Crystal, Space group, observed, Functional, Total magnetic moment per atom [μB/atom]
tetragonal Pt1 Y4, No. 122, -, r2SCAN, 0.2
tetragonal Au1 Hf1 N1 Ti2, No. 123, -, r2SCAN, 0.0
tetragonal C1 Fe1 Mg1 Rh2, No. 123, -, r2SCAN, 0.0
ZrMnCo2Ir2Al2, P-4m2, -, r2SCAN, 0.6
triclinic Au2 Co2 Y5, No. 2, -, r2SCAN, 0.0
hexagonal Cu1 Ge1 U1, No. 187, -, r2SCAN, 1.0
monoclinic Ac2 Na3 Pu1 Te6, No. 12, -, r2SCAN+rVV10, 0.4
hexagonal B7 Co12 Hf2, No. 174, -, r2SCAN, 0.0
monoclinic Ag2 Al1 F6, No. 14, -, r2SCAN, 0.1
orthorhombic Ge1 Mn1 Rh1, No. 62, -, r2SCAN, 1.3
quaternary Heusler MnFeCoGa, No. 216, "saturation moment per atom = 0.8 μB (5 K, SQUID magnetometry)", r2SCAN, 0.0
tetragonal Cu1 Fe1 Ga2 Pt4, No. 123, -, r2SCAN, 0.4
triclinic Fe1 H10 O16 P4, No. 2, -, r2SCAN+U+rVV10, 0.1
cubic Cl6 Eu1 Na1 Rb2, No. 225, -, r2SCAN+rVV10, 0.6
tetragonal Au1 Pd2 Pt9, No. 123, -, r2SCAN, 0.1
cubic Co4 Ga1 Ti1, No. 216, -, r2SCAN, 1.0
tetragonal Cu5 Ni4 Pd4, No. 87, -, r2SCAN, 0.3
cubic C1 Mn6 Mo6, No. 227, -, r2SCAN, 0.4
monoclinic Ni(CH3O2N2)2·2H2O, No. 15, -, r2SCAN+U+rVV10, 0.0
orthorhombic Ba2 Mn1 Sc1 Te5, No. 36, -, r2SCAN+rVV10, 0.4
orthorhombic Ga1 Ti2 V1, No. 40, -, r2SCAN, 0.0
orthorhombic Cs1 Mg1 Pu1 Te3, No. 63, -, r2SCAN+rVV10, 0.8
monoclinic C12H12CuN4O4, No. 15, -, r2SCAN+rVV10, 0.0
rhombohedral Cl8 Co2 K1 Pb1, No. 148, -, r2SCAN+U+rVV10, 0.6